{"formula": "Al₃Rh₃NiPd₂Zn₃", "sg": "No. 44", "xc": "r2SCAN", "average volume per atom [Å^3/atom]": 13.2}
{"formula": "BaPbSe₂", "sg": "No. 166", "xc": "PBEsol", "average volume per atom [Å^3/atom]": 31.8}
{"formula": "Rb2NbO3F", "sg": "I4mm", "xc": "PBEsol", "average volume per atom [Å^3/atom]": 16.4}
{"formula": "Mg₂Cd₃S₄Te", "sg": "No. 160", "xc": "r2SCAN", "average volume per atom [Å^3/atom]": 26.3}
{"formula": "Ba₃La", "sg": "No. 225", "xc": "AM05", "average volume per atom [Å^3/atom]": 51.4}
{"formula": "Al2Ge2O7", "sg": "C2/m", "xc": "r2SCAN", "average volume per atom [Å^3/atom]": 10.7, "experimental value": "Al2Ge2O7 (C2/c): volume = 11.39 Å³/atom (diffraction)"}
{"formula": "full-Heusler NbFe₂Al", "case": "(110) in-plane biaxial strain of +2%", "xc": "r2SCAN", "average volume per atom [Å^3/atom]": 13.0}
{"formula": "Sn₇Si", "sg": "No. 160", "case": "(112̄0) in-plane biaxial strain of +0.75%", "xc": "PET-OMAD-S (machine-learned potential)", "average volume per atom [Å^3/atom]": 33.0}
{"formula": "TiCr₅Se₆", "sg": "No. 162", "xc": "r2SCAN", "remark": "doubtful", "average volume per atom [Å^3/atom]": 18.9}
{"formula": "TaOs₂In", "sg": "No. 225", "xc": "LDA", "average volume per atom [Å^3/atom]": 15.8}
{"formula": "Sr₂YAgF₈", "sg": "No. 139", "xc": "r2SCAN+D3(BJ)-ATM", "average volume per atom [Å^3/atom]": 15.1}
{"formula": "Ag2Al2Se3Te", "sg": "C2", "xc": "PET-OMAD-S (machine-learned potential)", "average volume per atom [Å^3/atom]": 25.5}
{"formula": "GeTaSi2C3Sn", "sg": "Cm", "xc": "PBEsol", "average volume per atom [Å^3/atom]": 15.1}
{"formula": "SrCaMgAsBi", "sg": "No. 36", "xc": "r2SCAN", "average volume per atom [Å^3/atom]": 30.5}
{"formula": "GaBPSb", "sg": "No. 24", "xc": "r2SCAN+SOC", "average volume per atom [Å^3/atom]": 18.9}
{"formula": "IrAgCu₂", "sg": "No. 123", "xc": "r2SCAN+SOC", "average volume per atom [Å^3/atom]": 13.7}
{"formula": "Ge₃Si₅", "sg": "No. 121", "xc": "r2SCAN", "average volume per atom [Å^3/atom]": 21.0}
{"formula": "Pd₄Se", "sg": "No. 114", "case": "+3.6% strain applied along the [001] axis", "xc": "PBEsol", "average volume per atom [Å^3/atom]": 15.4}
{"formula": "Mn₂Fe₇", "sg": "No. 162", "xc": "PET-OMat-S (machine-learned potential)", "remark": "not the ground state", "average volume per atom [Å^3/atom]": 10.8}
{"formula": "Ba₂Se₃", "sg": "No. 2", "xc": "r2SCAN", "average volume per atom [Å^3/atom]": 34.3}
{"formula": "Ba₃Mg₂Cu₂P₄", "sg": "No. 164", "xc": "HSE12s", "average volume per atom [Å^3/atom]": 24.2}
{"formula": "Y₂Ir₂In", "sg": "No. 71", "case": "(100) in-plane biaxial strain of +1.5%", "xc": "r2SCAN", "average volume per atom [Å^3/atom]": 21.8}
{"formula": "TlNbOBr₄", "sg": "No. 5", "case": "P = 4 GPa", "xc": "r2SCAN+rVV10", "average volume per atom [Å^3/atom]": 23.9}
{"formula": "ZnTe", "sg": "F-43m", "case": "-0.8% uniaxial strain along [111]", "xc": "bond-order (force field)", "average volume per atom [Å^3/atom]": 27.3, "experimental value": "unstrained ZnTe (F-43m): volume = 28.08 Å³/atom (diffraction)"}